Simulation summary

According to Boltzmann equation in PET-MAD, on a structure that the potential relaxed and DFT didn't, CdGa2SiP4 (I-42m) (temperature: 300) has an off-diagonal share of the lattice thermal conductivity at 300 K in an MLIP-based BTE calculation of 0.37 %, a four-phonon scattering rate normalized to the total rate for heat-carrying phonons at 300 K (BTE with MLP force constants) of 11.1 %, a mean free path above which phonons carry half of the heat at 300 K (Boltzmann transport, machine-learned potential) of 362.0 nm, a MLIP lattice thermal conductivity in the a direction at 300 K from the phonon BTE of 19.83 W/m-K, a BTE-calculated LTC along the b axis at 300 K using a machine-learning force field (MLFF) of 19.83 W/m-K and a lattice contribution to the c-axis thermal conductivity at 300 K from Boltzmann transport theory with a machine learning potential (MLP) of 17.13 W/m-K.
At the hybrid DFT (HSE06) level, VP2O7 (P21/c) shows a calculated bandgap of 2.75 eV.
According to DFT (r2SCAN), Ba16Ga8TaNb7O48 (Fm-3m) has a magnetic moment of 0.00 μB/atom.
At the DFT (r2SCAN) level, the (110) SrW4C4 surface (I4/m) shows a surface energy γ of 1.78 J m⁻².
At the r²SCAN+rVV10 level, MgSnN2 (Pna2_1) shows a volume of 13.8 Å^3/atom.
Experiment gives Ca2Si (Pnma) a formation enthalpy of -168 kJ/mol (powder, 298 K, Knudsen effusion mass spectrometry and microbalance). At the DFT (r2SCAN) level, antifluorite Ca2Si shows a heat of formation of -0.55 eV/atom.
According to isotropic Eliashberg theory in r²SCAN, ZrNb2C3 (P63/mmc) has a Tc (isotropic Migdal–Eliashberg) of 5.3 K.
At the r²SCAN+rVV10 level, RhSn3F3 (R-3c) shows a volume of 18.7 Å^3/atom.
At the linear response in r²SCAN level, Y7In2CN4 (P-3m1) (spin-orbit: if heavy) shows a λe-ph of 0.38.
At the DFT (r2SCAN) level, Sc2SeS (R3m) shows a mass per unit volume of 4.39 g/cm³, a signed distance to the hull of all other phases (positive above) of 39 meV/atom, a cohesion energy of 5.36 eV/atom and a N(EF) of 0.14 per eV per atom.
At the DFT (PBEsol) level, LiMg6Ga3 (P6_3mc) shows a mass per unit volume of 3.00 g/cm³, a signed distance to the hull of all other phases (positive above) of 45 meV/atom and a N(EF) of 0.39 per eV per atom.
When SiC (4-layer polytype, P63mc) is measured, the density is 3.21 g/cm³ (ceramic, sintered, mixed 4H/6H, powder with 0.6 wt% O). When SiC (β, F-43m) is measured, the cohesive energy is 1227 kJ/mol (0 K, from formation enthalpies). According to DFT (r2SCAN), 8H-SiC (P63mc) has a mass per unit volume of 3.22 g/cm³, a signed distance to the hull of all other phases (positive above) of -300 meV/atom and a cohesion energy of 6.44 eV/atom.
According to DFT (r2SCAN), PdTl (P6_3/mmc) has a heat of formation of -0.21 eV/atom.
At the DFT (r2SCAN) level, Pd2Ga2O7 (C2/m) shows an incompressibility of 110 GPa.
At the perturbation theory (r²SCAN) level, MgPo (R-3m) (temperature: 900, bands: hse06, carriers: electrons, doping: 19) shows a clamped-ion permittivity ε∞ used for AMSET transport calculations of 9.9.
According to r²SCAN+U, Li3MoO4 (Pc) has a maximum magnetic moment on an individual atom of 0.47 μ_B, a μ_0M_s of 0.16 T and an E(lowest non-FM order) − E(FM) of 1 meV per magnetic atom.